Calculated properties

Crystal; Symmetry; Case; Theory; Remark; Result; expt.
ordered CuIn₀.₅Al₀.₅O₂; No. 10; -; PBEsol+D3(BJ); -; hole effective mass (harmonic mean over directions) 1.104 m₀; -
Ag₂VPO₆; No. 12; -; DFT (PBEsol); -; volume 12.2 Å3/atom; volume = 12.33 Å³/atom (diffraction)
Sc₂MnCuSi₄; No. 38; under biaxial strain of +2.4% in the (001) plane; BEEF-vdW; -; "density of states within about 0.2 eV of the Fermi energy 0.500 states/eV per atom; ΔE vs. the undeformed cell 14.91 meV atom⁻¹; average of the two in-plane principal stresses (tension taken as positive) 6.739 GPa"; -
GaBiS2; C2/c; -; DFT (LDA); doubtful: it includes the strain energy of another functional's geometry; ΔEf -0.55 eV per atom; -
Ti₄GaSiC₂; No. 187; -; DFT (PBEsol); -; volume 13.0 Å3/atom; -
Mn3NiAl4; Fmmm; -; PET-OMat-S (machine-learned potential); -; volume 12.7 Å3/atom; -
Ca2Ir2Al; Immm; +0.75% uniaxial strain along [001]; MACE-MPA-0 (machine-learned potential); -; volume 20.8 Å3/atom; -
Sn7Ge7Si2; P3m1; -2% biaxial strain in the (10-10) plane; MS2; -; theoretical E_gap 0.00 eV; -
CaLaScCu6; P6/mmm; -; DFT (r2SCAN); -; density of states within about 0.4 eV of the Fermi energy 0.604 states/eV per atom; -
Fe₄CoNi₁₅; No. 123; -; DFT (PBEsol); -; "vt (polycrystal) 3.468 km s⁻¹; Debye temperature (elastic) 524.9 K"; -
Cs₂HfO₃; No. 64; -; hybrid DFT (HSE06); -; theoretical direct gap Eg,dir 4.908 eV; -
Ga₅Al₂P₄Sb₃; No. 160; biaxially strained by +2.4% in the (101̄0) plane, cell otherwise fixed; DFT (r2SCAN); -; "ΔE vs. the undeformed cell 13.27 meV atom⁻¹; average of the two in-plane principal stresses (tension taken as positive) 3.615 GPa"; -
InSeBr; No. 11; -; DFT (LDA); -; hole effective mass (harmonic mean over directions) 1.074 m₀; -
KCl₂; No. 12; -; r2SCAN+D3(BJ); -; Debye temperature (elastic) 198.8 K; -
Ta₄Os₂NiPdSn₄; No. 82; under biaxial strain of +1.5% in the (001) plane; r2SCAN+rVV10; doubtful; hole effective mass (harmonic mean over directions) 0.462 m₀; -
Ba₂LuScAu₂Te₆; No. 12; -; HISS+SOC; -; theoretical E_gap 0.94 eV; -
LaTlSe2; R-3m; -; DFT (LDA); -; electron effective mass 0.95 m₀; -
Ru2O3; Cmcm; on the lattice of Fe2O3; DFT (PBEsol); -; density of states within about 0.2 eV of the Fermi energy 0.757 states/eV per atom; -
Hf2MnPt9; P4/mmm; spins alternating (001) planes; hybrid DFT (HSE06); -; "density of states within about 0.4 eV of the Fermi energy 0.354 states/eV per atom; largest atomic spin magnetic moment 4.421 Bohr magnetons"; -
CH6BF4N3; R3m; at 4 GPa; GLLB-SC; -; hole effective mass (harmonic mean over directions) 4.235 m₀; -
SrPbHf2O6; Pmma; Pmma order with 67% unlike pairs; DFT (PBEsol); -; "reflectance at 589 nm 17.69 %; n(589 nm) 2.451; 589 nm extinction coefficient 0.000; n(193 nm) 2.361; 193 nm extinction coefficient 1.769"; -
CaPb2Te3; Immm; on the lattice of CaSn2Te3; DFT (PBEsol); -; bulk modulus K 53 GPa; -
HfMo₅; No. 65; at the lattice parameters of TiMo₅; hybrid DFT (HSE06); -; theoretical E_gap 0.00 eV; -
ordered Cd₀.₇₅Hg₀.₂₅S₀.₅Se₀.₅; No. 160; -; DFT (r2SCAN); -; electron effective mass 0.08 m₀; -